Simulation summary

MACE-MPA-0 (machine-learned potential) gives YCuOTe (P3m1) an atomic volume of 21.4 Å³ per atom.

MACE-MPA-0 (machine-learned potential) gives YScTa2O8 (P1) an atomic volume of 11.8 Å³ per atom.

PET-OMAD-S+D3(BJ) (machine-learned potential) predicts that Mg2ZnO3 (P-3m1) has an atomic volume of 9.3 Å³ per atom.

Experiment gives Rh3Se8 (R-3) a volume of 19.29 Å³/atom (diffraction). DFT-PBE gives Rh3Se8 (#148) an atomic volume of 20.5 Å³ per atom.

Measurements on AgInS2 (R-3m) find a volume of 19.76 Å³/atom (diffraction). DFT (LDA) predicts that AgInS2 (silver indium sulfide) (#12) has an atomic volume of 18.7 Å³ per atom.

Experiment gives Sb2S3 (Pnma) a volume of 24.25 Å³/atom (173 K, diffraction). PET-OMAD-S+D3(BJ) (machine-learned potential) predicts that stibnite Sb2S3 (Pnma) has an atomic volume of 21.8 Å³ per atom.

Experimentally, LiOH (P4/nmm) has a volume of 9.08 Å³/atom (diffraction). PBE+D3(BJ) gives LiOH (lithium hydroxide) (#129) an atomic volume of 8.4 Å³ per atom.

PBE+D3(BJ) predicts that W4S5Se3 (Cm) has an atomic volume of 18.2 Å³ per atom.

PET-MAD-S 1.6 (machine-learned potential) predicts that Al4As3Sb (#38) has an atomic volume of 24.5 Å³ per atom.

SevenNet-0 (machine-learned potential) predicts that Na3LiI4 (#221) has an atomic volume of 33.0 Å³ per atom.

As measured, AlRu (Pm-3m) has a volume of 13.39 Å³/atom (diffraction). DFT-PBE predicts that AlRu (#166) has an atomic volume of 13.7 Å³ per atom.

When CdSe2O5 (C2/c) is measured, the volume is 14.89 Å³/atom (298 K, diffraction). CHGNet 0.3.0+D3(BJ) (machine-learned potential) predicts that CdSe2O5 (#15) has an atomic volume of 14.6 Å³ per atom.

rev-vdW-DF2 gives ZnCuSn6O8 (#107) an atomic volume of 17.3 Å³ per atom.

LAK gives AgIr (P4/mmm) (remark: doubtful) an atomic volume of 17.3 Å³ per atom.

DFT-PBEsol gives Pb3HgSeTe3 (Amm2) an atomic volume of 31.8 Å³ per atom.

When InAs (F-43m) is measured, the volume is 27.79 Å³/atom (diffraction). PET-OMat-S (machine-learned potential) gives zinc-blende InAs (F-43m) an atomic volume of 29.7 Å³ per atom.

As measured, ZnSe (P63mc) has a volume of 22.39 Å³/atom (diffraction). PET-OMAD-S+D3(BJ) (machine-learned potential) gives wurtzite ZnSe (P63mc) an atomic volume of 21.7 Å³ per atom.

PBE+D3(BJ) gives MgCdCl4 (#12) an atomic volume of 23.7 Å³ per atom.

DFT-PBEsol predicts that Pd3Sb4 (#12) has an atomic volume of 21.0 Å³ per atom.

DFT-r2SCAN predicts that Ti4Ge2Ni5Si (C2) has an atomic volume of 13.4 Å³ per atom.

PET-OMAD-S (machine-learned potential) predicts that PbSiGe2 (#31) has an atomic volume of 25.8 Å³ per atom.

DFT-PBE gives MnCoPd2 (#47) an atomic volume of 14.1 Å³ per atom.

MACE-MPA-0 (machine-learned potential) predicts that Ta3NbAs6P2 (#8) has an atomic volume of 17.7 Å³ per atom.

PET-OMAD-S (machine-learned potential) predicts that Pd12Zr2GeSi3 (P-6) has an atomic volume of 14.7 Å³ per atom.

Measurements on CuScO2 (P63/mmc) find a volume of 12.74 Å³/atom (290 K, diffraction). DFT-PBE predicts that 2H-CuScO2 (P63/mmc) has an atomic volume of 13.1 Å³ per atom.

optB88-vdW predicts that WGeSi (I4mm) has an atomic volume of 14.8 Å³ per atom.

DFT-r2SCAN predicts that Hf5CP4 (#87) has an atomic volume of 16.8 Å³ per atom.

WC gives La3VO6 (#189) an atomic volume of 20.0 Å³ per atom.

When SiO2 (P41212) is measured, the volume is 14.36 Å³/atom (301 K, diffraction). MACE-MPA-0 (machine-learned potential) predicts that α-cristobalite SiO2 (P41212) has an atomic volume of 15.5 Å³ per atom.

Measurements on YN (Fm-3m) find a volume of 14.50 Å³/atom (diffraction). DFT-PBEsol gives rock-salt YN (Fm-3m) an atomic volume of 14.3 Å³ per atom.

DFT-PBE gives CdHgSSe (P3m1) an atomic volume of 28.3 Å³ per atom.

DFT-PBE gives Fe3CoPdNi (#38) an atomic volume of 12.2 Å³ per atom.